{"compound": "InZnSiN3", "space_group": "#9", "system": "biaxial ε∥ = +1.2%, (001) plane", "method": "PBEsol", "calculated band gap [eV]": 1.52}
{"compound": "InSbNAs", "space_group": "#156", "method": "LDA", "remark": "doubtful", "D(E) averaged from about 0.2 eV below to about 0.2 eV above EF [states/eV per atom]": 0.061}
{"compound": "HfWN2", "space_group": "#187", "system": "+6.75% [0001]/[11-20] shear strain", "method": "PBE", "mean nearest-neighbour (NN) spacing [angstrom]": 2.161, "shortest Hf nearest-neighbour distance [angstrom]": 2.269, "d_max from Hf to its first coordination shell [angstrom]": 2.455}
{"compound": "Pd2Ni6GeSi7", "space_group": "Pm", "system": "-2.25% uniaxial strain along [010]", "method": "MS2", "D(E) averaged from about 0.4 eV below to about 0.4 eV above EF [states/eV per atom]": 0.283}
{"compound": "SiO2 (silica)", "space_group": "#141", "system": "at 8 gigapascals", "expt.": "SiO2 (P3221) at ambient pressure: volume = 12.56 Å³/atom (diffraction)", "method": "PBE+D3(BJ)", "atomic volume [Å3/atom]": 8.4}
{"compound": "K4PbCS", "space_group": "#160", "method": "PBE+D3", "remark": "doubtful: it includes the strain energy of another functional's geometry", "heat of formation [eV per atom]": -0.07}
{"compound": "EuNi2Cu3Cd", "space_group": "#62", "method": "PBE+U", "a [angstrom]": 8.399, "lattice constant b [angstrom]": 5.053, "c [angstrom]": 10.47}
{"compound": "CaGaGeH", "space_group": "#156", "system": "biaxial ε∥ = -1%, (0001) plane", "method": "LDA", "remark": "doubtful: the gap is so narrow that the bands may be inverted", "effective mass of electrons [m_e]": 0.31}
{"compound": "EuGe2-type barium disilicide", "system": "+1.5% [11-20]/[0001] shear strain", "method": "PBE+D3", "remark": "doubtful", "Fermi velocity averaged over the Fermi surface [10⁵ m/s]": 5.808}
{"compound": "Zn3B2Ge3C2", "space_group": "P-6m2", "method": "PET-OMat-S (machine-learned potential)", "bulk modulus K [GPa]": 101}
{"compound": "Zr4InAlN2", "space_group": "P-6m2", "system": "-2% biaxial strain in the (0001) plane", "method": "PBEsol", "perpendicular strain ε⊥ along the (0001) normal [%]": 1.641}
{"compound": "CoNi3", "space_group": "P63/mmc", "expt.": "CoNi3 (alloy, Fm-3m): ordered moment = 1.9 μB (for Co, neutron diffuse scattering)", "method": "LDA", "D(E) averaged from about 0.2 eV below to about 0.2 eV above EF [states/eV per atom]": 1.546, "spin polarization P close to the Fermi level [%]": -78.35, "largest local spin magnetic moment μ_spin [μB]": 1.670}
{"compound": "NiFe", "space_group": "#99", "system": "biaxial ε∥ = -1%, (001) plane", "expt.": "unstrained NiFe (P4/mmm): volume = 11.49 Å³/atom (diffraction)", "method": "EAM (force field)", "atomic volume [Å3/atom]": 10.5}
{"compound": "diamond cubic tin", "expt.": "C11 = 69 GPa (cubic, single crystal), C12 = 29.3 GPa (semiconducting form), C44 = 36.2 GPa (inelastic neutron scattering)", "method": "CHGNet 0.3.0 (machine-learned potential)", "elastic tensor component C11 [GPa]": 38.17, "elastic tensor component C12 [GPa]": 44.79, "elastic tensor component C44 [GPa]": -9.79}
{"compound": "6H-silicon carbide", "space_group": "#186", "system": "P63mc (form 2) before relaxation", "method": "r2SCAN+D3(BJ)", "ΔE relative to P63mc (form 1) [meV per atom]": -0.21}
{"compound": "Ga4PAs2Sb", "space_group": "#38", "system": "+2% uniaxial deformation along [010]", "method": "PET-MAD-S 1.6 (machine-learned potential)", "atomic volume [Å3/atom]": 23.9}